Calculated properties

Compound & Space group & Case & Theory & Remark & Result & expt. \\
\hline
CdPb$_5$S$_6$ (010) & C2/m, No. 12 & 12.3-Å-thick slab & DFT-PBEsol & - & calculated smallest valence-to-conduction band gap at the same k-point 1.227 eV & - \\
zircon-type O$_4$ScV (110) & I4$_1$/amd, No. 141 & 9.6-Å-thick slab & hybrid DFT (HSE06) & - & calculated smallest valence-to-conduction band gap at the same k-point 4.123 eV & bulk O4ScV (I41/amd): optical gap 3.49 eV (77 K, lowest band of the luminescence excitation spectrum) \\
BiS$_2$Sb$_3$Te$_4$ & Pm, No. 6 & two-dimensional (2D) nanosheet, layer count 1 & HSE06+D3 & - & calculated smallest valence-to-conduction band gap at the same k-point 1.490 eV & - \\
N$_2$OTaY (100) & Pnma, No. 62 & 11.4-Å-thick slab & hybrid DFT (HSE06) & - & calculated smallest valence-to-conduction band gap at the same k-point 3.232 eV & bulk N2OTaY (alloy, Pnma): band gap 2.1 eV (diffuse reflectance) \\
Ag$_2$SrTe$_2$ (110) & C2/c, No. 15 & 9.7-Å-thick slab & hybrid DFT (HSE06) & - & calculated smallest valence-to-conduction band gap at the same k-point 1.812 eV & - \\
CsSe$_3$Te (001) & P2$_1$/c, No. 14 & 6.5-Å-thick slab & hybrid DFT (HSE06) & - & calculated smallest valence-to-conduction band gap at the same k-point 1.074 eV & - \\
ordered CdSe$_{0.2}$Te$_{0.8}$ (100) & Imm2, No. 44 & 9.1-Å-thick slab & HISS & - & calculated smallest valence-to-conduction band gap at the same k-point 2.482 eV & bulk CdSe0.2Te0.8 (alloy, F-43m): band gap 1.43 eV (photoluminescence) \\
Li$_2$MgN$_2$Zn (11$\bar{2}$0) & R3m, No. 160 & 3.5-Å-thick slab & DFT (r2SCAN) & - & calculated smallest valence-to-conduction band gap at the same k-point 1.001 eV & - \\
AuOY (100) & P4/nmm, No. 129 & 9.5-Å-thick slab & HISS+SOC & - & calculated smallest valence-to-conduction band gap at the same k-point 0.262 eV & - \\
CdPb$_4$S$_3$Se$_2$ (100) & I4mm, No. 107 & 8.4-Å-thick slab & DFT (r2SCAN) & - & calculated smallest valence-to-conduction band gap at the same k-point 1.558 eV & - \\
N$_3$ScW (010) & P2$_1$/m, No. 11 & 3.5-Å-thick slab & hybrid DFT (HSE06) & - & calculated smallest valence-to-conduction band gap at the same k-point 2.420 eV & - \\
Ag$_2$GeTe$_3$ & Cmc2$_1$, No. 36 & - & DFT-PBEsol & doubtful: the gap is so narrow that the bands may be crossed or inverted & calculated smallest valence-to-conduction band gap at the same k-point 0.126 eV & - \\
Cl$_2$HgO$_2$Pb$_2$ & C2/m, No. 12 & - & sX-LDA & - & calculated smallest valence-to-conduction band gap at the same k-point 3.241 eV & - \\
Hf$_4$S$_{10}$Sn & C2/m, No. 12 & two-dimensional (2D) nanosheet, layer count 2 & HSE06+D3 & - & calculated smallest valence-to-conduction band gap at the same k-point 2.212 eV & - \\
La$_2$O$_3$ & R$\bar{3}$c, No. 167 & - & r2SCAN+D4 & - & calculated smallest valence-to-conduction band gap at the same k-point 4.500 eV & La2O3 (C-form, Ia-3): optical gap 5.6 eV (film, onset of strong absorption, UV absorption edge) \\
Li$_2$RaS$_4$Si & I$\bar{4}$2m, No. 121 & - & DFT (r2SCAN) & - & calculated smallest valence-to-conduction band gap at the same k-point 3.253 eV & - \\
GeLi$_2$O$_4$Zn (110) & Pmn2$_1$, No. 31 & 8.2-Å-thick slab & hybrid DFT (HSE06) & - & calculated smallest valence-to-conduction band gap at the same k-point 4.823 eV & - \\
Se$_{10}$SnZr$_4$ & C2/m, No. 12 & - & HSE06+D3 & - & calculated smallest valence-to-conduction band gap at the same k-point 1.352 eV & - \\
Al$_4$GaPSb$_4$ (100) & Imm2, No. 44 & 6.4-Å-thick slab & WC & - & calculated smallest valence-to-conduction band gap at the same k-point 0.323 eV & - \\
YSeF & P63/mmc & (10-10) surface, 3.5 Å film & DFT-PBEsol & - & calculated smallest valence-to-conduction band gap at the same k-point 2.072 eV & - \\
As$_2$BeK$_2$Rb$_2$ (11$\bar{2}$0) & R$\bar{3}$m, No. 166 & 5.7-Å-thick slab & hybrid DFT (HSE06) & - & calculated smallest valence-to-conduction band gap at the same k-point 0.904 eV & - \\
LiS$_2$Y & I4$_1$/amd, No. 141 & - & DFT (LDA) & - & calculated smallest valence-to-conduction band gap at the same k-point 1.820 eV & - \\
AgInTe$_2$ & Pna2$_1$, No. 33 & - & hybrid DFT (HSE06) & - & calculated smallest valence-to-conduction band gap at the same k-point 1.068 eV & AgInTe2 (I-42d): smallest direct gap 1.12 eV (300 K, absorption) \\
AlBaGa (100) & P4/nmm, No. 129 & 4.4-Å-thick slab & DFT-PBEsol & doubtful: the gap is so narrow that the bands may be crossed or inverted & calculated smallest valence-to-conduction band gap at the same k-point 0.234 eV & - \\
Sn2TeSe6 & C2/m & - & HSE06+D3 & - & calculated smallest valence-to-conduction band gap at the same k-point 1.508 eV & - \\
AgLaOSe (100) & P4/nmm, No. 129 & 10.2-Å-thick slab & hybrid DFT (HSE06) & - & calculated smallest valence-to-conduction band gap at the same k-point 1.618 eV & - \\
Ag2SO3 & P21/c & (001) surface, 4.7 Å film & mTASK & - & calculated smallest valence-to-conduction band gap at the same k-point 4.202 eV & bulk Ag2SO3 (P21/c): optical gap 3.31 eV (powder, UV-vis diffuse reflectance) \\
GeO$_8$SiSn$_2$ & Imm2, No. 44 & - & hybrid DFT (HSE06) & - & calculated smallest valence-to-conduction band gap at the same k-point 3.792 eV; directional harmonic mean hole mass ⟨1/m$_h$*⟩⁻¹ 1.377 m_e & - \\
BaS$_3$ & Aea2, No. 41 & - & hybrid DFT (HSE06) & - & calculated smallest valence-to-conduction band gap at the same k-point 2.193 eV & BaS3 (P-421m): optical gap 2.6 eV (give or take 0.1, at room temperature, from a Tauc plot of transmittance, on a polycrystalline film) \\
H$_3$Na$_2$Rb & Immm, No. 71 & - & hybrid DFT (HSE06) & - & calculated smallest valence-to-conduction band gap at the same k-point 4.181 eV & - \\
Al$_2$AsInP$_2$ (010) & Cm, No. 8 & 8.0-Å-thick slab & hybrid DFT (HSE06) & - & calculated smallest valence-to-conduction band gap at the same k-point 2.352 eV & - \\
gamma′-GaSe & R$\bar{3}$m, No. 166 & two-dimensional (2D) nanosheet, layer count 1 & TASK & - & calculated smallest valence-to-conduction band gap at the same k-point 3.150 eV & bulk GaSe (phase not stated): smallest direct gap 2.11 eV (77 K, at zone centre, electroreflectance) \\